Formula; Space group; System; Method; Remark; Calculated E_gap [eV]; experiment
huntite-type GdFe3(BO3)4; -; at the r2SCAN+U geometry; LC-ωPBE; -; 9.24; -
KAsSe2; Cc; -; r2SCANh; -; 2.41; -
KI; Fm-3m; -; PBE+D3; -; 4.03; band gap 6.0 eV (rocksalt)
BaB6; Pm-3m; on the r2SCAN structure; TASK; -; 0.27; -
BiTeI; P3m1; structure from r2SCAN with the rVV10 vdW correction; HSE06 hybrid DFT; -; 1.70; optical gap 0.39 eV (295 K, absorption)
HoCoO3; Pnma; on the r2SCAN+U structure; HLE17; 4f levels left out; 1.09; -
tetragonal Na3SbS4; P-421c; -; r2SCAN-L; -; 2.18; -
YPtSb; F-43m; -; r2SCAN0; -; 1.55; band gap 0.16 eV (high-temperature resistivity)
alpha-SnO; P4/nmm; -; r2SCAN+rVV10, corrected for spin-orbit coupling; -; 0.00; band gap 0.7 eV (indirect, optical absorption)
α-NaVO3; -; -; PBE+D3; -; 3.20; band gap 3.1 eV (powder, 295 K, diffuse reflectance)
1T-GeI2; -; -; r2SCAN+D4; -; 2.23; band gap 2.59 eV (optical measurement)
SrCu2O2; I41/amd; -; PBE0; -; 3.91; band gap 3.2 eV (p-type)
TiOBr; Pmmn; -; revTPSS; it relaxed far from the starting structure; 0.00; band gap 1.65 eV
Ca5(BO3)3F; Cm; using the r²SCAN-relaxed structure; an optimally tuned hybrid; -; 7.80; -
CaC2; I4/mmm; -; LAK; -; 1.88; -
Zn3P2S8; P-4n2; using the r²SCAN-relaxed structure; B3LYP; -; 3.88; band gap 3.12 eV (optical)
Ga2SnGeS6; Fdd2; -; RPBE; -; 0.95; -
AlSb; -; -; revPBE; -; 1.22; band gap 1.63 eV (zincblende)
ZrSeS; P3m1; -; GGA-PBE; -; 0.67; ZrSeS (alloy, P-3m1): band gap 1.32 eV (optical absorption)
SrGeO3; Pm-3m; -; SCAN; -; 0.77; band gap 2.7 eV (cubic perovskite)
B1 SrO; -; -; AM05; -; 3.27; band gap 6.0 eV (NaCl type, approximate)
3R-AgInO2; -; using the r²SCAN-relaxed structure; r2SCANh; -; 1.46; band gap 1.9 eV (α, delafossite)
Ru2Ge3; P-4c2; on the r2SCAN structure; DD-RSH-CAM with spin-orbit coupling; -; 0.54; band gap 0.34 eV (tetragonal high-temperature phase, high-temperature phase, gap derived from resistivity, resistivity vs temperature)
CaI2; P-3m1; structure from r2SCAN with the rVV10 vdW correction; G₀W₀@HSE06; -; 6.12; band gap 6.0 eV
alpha-BeH2; Ibam; -; GGA-PBE; -; 5.44; -
tetragonal AgGaS2; -; using the r²SCAN-relaxed structure; PBE0; -; 2.91; band gap 2.73 eV
marcasite-type OsSb2; -; -; vdW-DF3-opt2; -; 0.35; band gap 0.2 eV
CsSbS2; P21/c; on the r2SCAN+rVV10 structure; B3LYP; -; 3.03; -
orthorhombic Ba2SiO4; Pnma; on the r2SCAN structure; G₀W₀@PBE; -; 7.19; -
chalcopyrite AgGaTe2; -; structure from r2SCAN with the rVV10 vdW correction; G₀W₀@r2SCAN; -; 1.41; band gap 1.15 eV
CsSmCdSe3; Cmcm; structure from r2SCAN with the rVV10 vdW correction; DD-RSH-CAM; 4f levels left out; 3.63; band gap 2.47 eV (single crystal, (010) face)
ilmenite (FeTiO3); -; -; GGA-PBEsol; -; 0.00; -